Computed values

BaPtCl6 [R-3m]
functional: HSE06
calculated lowest direct bandgap: 2.72 eV
calculated energy gap including spin-orbit interaction: 2.74 eV
calculated direct gap Eg,dir with spin-orbit coupling included: 2.74 eV

Cs3Mg2H7 [I4/mmm]
functional: HSE06
calculated lowest direct bandgap: 4.45 eV
calculated energy gap including spin-orbit interaction: 3.83 eV

KMnTiSe3 [P-1]
functional: HSE06
calculated lowest direct bandgap: 1.65 eV

Ce2Np2N7 [Fd-3m]
functional: HSE06
calculated lowest direct bandgap: 1.87 eV

V2Te2O9 [P21/c]
functional: HSE06
calculated lowest direct bandgap: 3.28 eV
calculated energy gap including spin-orbit interaction: 3.22 eV
calculated direct gap Eg,dir with spin-orbit coupling included: 3.27 eV
expt.: V2Te2O9 (Fdd2): band gap = 2.0 eV (single crystal, absorption edge); V2Te2O9 (Fdd2): optical gap = 2.0 eV (roughly, from the cutoff near 620 nm, at an unstated temperature, by optical transmission, on a single crystal)

MgAl2I8 [C2/m]
functional: HSE06
calculated lowest direct bandgap: 3.81 eV
calculated energy gap including spin-orbit interaction: 3.47 eV
calculated direct gap Eg,dir with spin-orbit coupling included: 3.56 eV

ordered Ba0.5Sr0.5O [R-3m]
functional: GW (G0W0 from r2SCAN)
calculated lowest direct bandgap: 4.63 eV
quasi-particle pole strength at the valence band top: 0.75
QP renormalization factor Z_CBM: 0.84
calculated energy gap including spin-orbit interaction: 4.58 eV
calculated direct gap Eg,dir with spin-orbit coupling included: 4.58 eV

Rb2Ac2PaS6 [C2/m]
functional: HSE06
calculated lowest direct bandgap: 2.23 eV

Na3PaSe4 [Cmmm]
functional: HSE06
calculated lowest direct bandgap: 2.35 eV
calculated energy gap including spin-orbit interaction: 2.08 eV
calculated direct gap Eg,dir with spin-orbit coupling included: 2.18 eV

Cu2Al6O5(BO3)4 [Cm]
functional: r2SCAN+U
calculated lowest direct bandgap: 2.53 eV

GeSi2P4 [P-42m]
functional: HSE06
calculated lowest direct bandgap: 0.40 eV
calculated energy gap including spin-orbit interaction: 0.40 eV
calculated direct gap Eg,dir with spin-orbit coupling included: 0.40 eV

CaEu2Te3 [P-3m1]
functional: HSE06
calculated lowest direct bandgap: 1.52 eV

Na3Np2TiS6 [C2/m]
functional: HSE06
calculated lowest direct bandgap: 1.21 eV

RhSnTe [P2_1/c]
functional: HSE06
calculated lowest direct bandgap: 0.66 eV
calculated energy gap including spin-orbit interaction: 0.49 eV
calculated direct gap Eg,dir with spin-orbit coupling included: 0.65 eV

Te2Br [Pnma]
functional: HSE06
calculated lowest direct bandgap: 0.94 eV
calculated energy gap including spin-orbit interaction: 0.84 eV
calculated direct gap Eg,dir with spin-orbit coupling included: 0.97 eV
expt.: Te2Br (phase not stated): band gap = 0.6 eV (single crystal, electrical conductivity vs temperature)

C10H18Cu2N4O10 [P-1]
functional: HSE06
calculated lowest direct bandgap: 4.12 eV

RbRh(SeO4)2 [R-3]
functional: r2SCAN
calculated lowest direct bandgap: 2.25 eV

CuCrP2Se6 [C2]
functional: HSE06
calculated lowest direct bandgap: 1.58 eV

LaBi3O4Cl4 [Amm2]
functional: HSE06
calculated lowest direct bandgap: 3.70 eV
calculated energy gap including spin-orbit interaction: 3.22 eV
calculated direct gap Eg,dir with spin-orbit coupling included: 3.27 eV

YPSe4 [P2_1/c]
functional: HSE06
calculated lowest direct bandgap: 2.08 eV
calculated energy gap including spin-orbit interaction: 2.07 eV

Rb3NaCu2F9 [P-3m1]
functional: HSE06
calculated lowest direct bandgap: 1.04 eV

Na2BaTiO4 [I-42m]
functional: HSE06
calculated lowest direct bandgap: 5.89 eV
calculated energy gap including spin-orbit interaction: 5.73 eV

CoMnSeO6 [C2/c]
functional: HSE06
calculated lowest direct bandgap: 1.71 eV

RbTbSe2 [R-3m]
functional: HSE06
remark: 4f levels left out
calculated lowest direct bandgap: 3.50 eV